First-principles data

GaAs, (110) facet, 16.3 Å film / optB88-vdW / calculated bandgap energy 0.56 eV [measured: bulk GaAs (zincblende, F-43m): band gap 1.42 eV (298 K)]
TiAl (Amm2) / PBEsol / calculated bandgap energy 0.00 eV [measured: TiAl (P4/mmm): band gap 0 eV (metallic, no gap)]
ordered Sc0.5Al0.5N (Pmn21, No. 31) / GW (G₀W₀@PBE) / calculated bandgap energy 3.71 eV
HfWO4 (P21/c) / LDA / calculated bandgap energy 0.00 eV